Formula, Symmetry, System, Method, Remark, Result, measured
ordered Sc0.5In0.5N, R-3m, -4.5% uniaxial strain along [0001], revPBE, -, calculated minimum direct band gap 2.648 eV, -
beta-GaS, P63/mmc, +0.8% biaxial strain in the (0001) plane, PBE+D3(BJ), -, strain along the (0001) plane normal -0.482 %, -
MgAl, P4/mmm, -, r2SCAN, -, lowest zone-centre optic mode frequency (negative when imaginary) 217.2 cm^-1, -
Li2IrMoO6, R-3, -, PBE, -, net magnetic moment μ 0.10 μB per atom, -
Nb3MoN4, Pmm2, +4.5% uniaxial strain along [010], optB88-vdW, -, calculated band-gap energy 0.00 eV, -
Mg7S5Se2, I-4m2, -, SevenNet-l3i5+D3(BJ) (machine-learned potential), -, elastic constant C44 23.25 GPa; Poisson's ratio (Hill) 0.366; vL (polycrystal) 5.650 km s⁻¹; transverse sound velocity vt of the polycrystalline aggregate 2.596 km s⁻¹; θD from the mean sound velocity 305.0 K, -
CaZnO2, P3m1, -, B3LYP+D4, -, calculated band-gap energy 3.65 eV, -
Hf6NbC4N3, R3m, -, r2SCAN, -, D(E) averaged from about 0.4 eV below to about 0.4 eV above EF 0.201 states/eV per atom, -
awaruite (Ni3Fe), -, +0.5% uniaxial strain along [001], MACE-MPA-0 (machine-learned potential), -, strain energy 0.166 meV atom⁻¹; uniaxial stress σ (positive in tension) 0.957 GPa, -
Ba3HfSn2O9, P4/mmm, at 3 GPa, PBE, -, me* 0.25 m_e, -
BiPd, P6_3/mmc, +2.4% uniaxial strain along [1-100], PBEsol, -, D(E) averaged from about 0.2 eV below to about 0.2 eV above EF 0.497 states/eV per atom; average band velocity magnitude at EF 8.324 10⁵ m/s; strain energy 2.047 meV atom⁻¹; uniaxial stress σ (positive in tension) 1.193 GPa, -
aurous bromide (AuBr), -, ultrathin sheet, r2SCAN, without LO-TO splitting, highest Γ-point phonon frequency 240 cm^-1, -
La3AgSiS7, P6_3, -, PBE, -, mean atomic volume 23.2 Å3/atom, "volume 22.67 Å³/atom (293 K, diffraction)"
ZnTlGaO4, R3m, -, PBE, -, G_Hill 45.23 GPa; Young's modulus (Voigt–Reuss–Hill average) 122.5 GPa; elastic constant C11 195.3 GPa; elastic constant C12 109.2 GPa; elastic constant C13 108.7 GPa, -
SrC2N2S2, C2/c, -, r2SCAN, doubtful, directionally averaged hole effective mass (harmonic mean) 1.568 m_e, -
R-Nb2O5, C2/m, +2% biaxial strain in the (001) plane, LDA, -, mean atomic volume 14.0 Å3/atom, unstrained Nb2O5 (C2/m): volume 14.64 Å³/atom (diffraction)
CoPdGe2, Pmn21, +1.5% uniaxial strain along [100], rSCAN, -, D(E) averaged from about 0.2 eV below to about 0.2 eV above EF 0.309 states/eV per atom; strain energy 0.567 meV atom⁻¹; uniaxial stress σ (positive in tension) 1.080 GPa, -
HgZn2Sn, F-43m, -, PBEsol, -, ΔEf 0.20 eV/atom, -
SrLaNi3O7, Cm, -, r2SCAN, -, "calculated k-mesh bandgap (can be wider than the actual bandgap, values under 0.1 eV given as 0) 0.97 eV", -
ordered W0.5Mo0.5Se2, P-6m2, "+2.4% biaxial strain in the (0001) plane, other dimensions held", PBE+D3(BJ), -, ⟨dNN⟩ 2.549 Å; shortest Se nearest-neighbour distance 2.546 Å; distance from selenium to the furthest atom in its first coordination sphere 2.552 Å, -
WVSn2S8, C2/m, "+1.5% uniaxial strain along [010], other dimensions held", LDA, -, D(E) averaged from about 0.4 eV below to about 0.4 eV above EF 0.467 states/eV per atom, -
trigonal GST147, -, +1.2% biaxial strain in the (0001) plane, rVV10, -, a 4.430 Å; unit cell dimension c 23.64 Å; ρ 6.005 g/cc; ⟨dNN⟩ 3.086 Å; shortest Ge nearest-neighbour distance 3.072 Å; distance from germanium to the furthest atom in its first coordination sphere 3.072 Å, "unstrained GeSb4Te7 (hexagonal, P-3m1): a = 4.21, c = 23.65 Å; unstrained GeSb4Te7 (trigonal, P-3m1): density 6.503 g/cm³ (calculated from lattice parameters)"
WMoS2Te2, P3m1, at 6 GPa, LDA, -, calculated band-gap energy 0.00 eV, -
D022 TaAl3, I4/mmm, -2% uniaxial strain along [110], PBEsol, -, mean atomic volume 15.4 Å3/atom, "unstrained TaAl3 (I4/mmm): volume 15.75 Å³/atom (293 K, diffraction)"